{"formula": "SrCaCu₂F₈", "sg": "I422", "xc": "PBEsol", "volume per atom [Å3/atom]": 13.3}
{"formula": "Al₃BNAs₃", "sg": "Cm", "xc": "PET-MAD-S 1.6 (machine-learned potential)", "volume per atom [Å3/atom]": 17.2}
{"formula": "Fe₂Pt₅Zn", "sg": "I4/mmm", "case": "FM state", "xc": "r2SCAN", "volume per atom [Å3/atom]": 14.4}
{"formula": "NiOBr", "sg": "Pmmn", "xc": "rVV10", "volume per atom [Å3/atom]": 16.4}
{"formula": "chromium(III) iodide", "sg": "Pm3̄m", "xc": "PBEsol", "volume per atom [Å3/atom]": 30.8}
{"formula": "B₅AlN₄P₂", "sg": "R3", "case": "-0.5% (0001) biaxial strain", "xc": "PET-MAD-S 1.6 (machine-learned potential)", "volume per atom [Å3/atom]": 8.9}
{"formula": "Ni₂CdZn₂Se₅", "sg": "I4̄m2", "xc": "r2SCAN", "volume per atom [Å3/atom]": 22.0}
{"formula": "MgCdSSe", "sg": "R3m", "xc": "r2SCAN", "volume per atom [Å3/atom]": 25.7}
{"formula": "PtS", "sg": "P42/mmc", "case": "-1.5% biaxial strain in the (001) plane", "xc": "r2SCAN", "volume per atom [Å3/atom]": 18.3, "measured": "unstrained PtS (P42/mmc): volume 18.36 Å³/atom (diffraction)"}
{"formula": "Pb2SnS2Te", "sg": "P3m1", "xc": "PBEsol", "volume per atom [Å3/atom]": 27.2}
{"formula": "ZrSn₃S₅Te₃", "sg": "P3m1", "case": "at a pressure of 1.5 GPa", "xc": "rev-vdW-DF2", "volume per atom [Å3/atom]": 25.0}
{"formula": "SrTiH₄", "sg": "R3̄m", "xc": "r2SCAN", "volume per atom [Å3/atom]": 10.7}
{"formula": "carbon dioxide", "sg": "Pbcn", "case": "at a pressure of 4.5 GPa", "xc": "rVV10", "volume per atom [Å3/atom]": 11.4, "measured": "CO2 (Pa-3) at ambient pressure: volume 14.82 Å³/atom (150 K, diffraction)"}
{"formula": "HI3", "sg": "P21/m", "xc": "r2SCAN+D3(BJ)", "volume per atom [Å3/atom]": 37.6}
{"formula": "niobium gallium carbide", "sg": "R3̄m", "xc": "HSE12s", "volume per atom [Å3/atom]": 14.4}
{"formula": "Ag₈In", "sg": "I4/mmm", "xc": "r2SCAN+rVV10", "volume per atom [Å3/atom]": 17.4}
{"formula": "Li₅PTe", "sg": "P4/mmm", "xc": "r2SCAN", "volume per atom [Å3/atom]": 17.1}
{"formula": "Sr₄AuCd₃", "sg": "Pmm2", "xc": "SevenNet-0 (machine-learned potential)", "volume per atom [Å3/atom]": 34.4}
{"formula": "CeIn₂", "sg": "Cmmm", "xc": "r2SCAN", "volume per atom [Å3/atom]": 27.0}
{"formula": "Sc₆CN₂", "sg": "C2/m", "xc": "HISS", "volume per atom [Å3/atom]": 16.3}
{"formula": "Ag₂ScAlO₄", "sg": "R3̄m", "xc": "PBEsol", "volume per atom [Å3/atom]": 12.3}
{"formula": "C₂H₇ClN₄O₅", "sg": "P2₁/c", "xc": "PET-OMat-S+D3(BJ) (machine-learned potential)", "volume per atom [Å3/atom]": 9.5}
{"formula": "LaMnSiN", "sg": "P4/nmm", "case": "uniaxial strain ∥ [001]: -1.2%", "xc": "LDA", "volume per atom [Å3/atom]": 14.8}
{"formula": "KAlTe₂", "sg": "Immm", "xc": "SevenNet-l3i5+D3(BJ) (machine-learned potential)", "volume per atom [Å3/atom]": 35.9}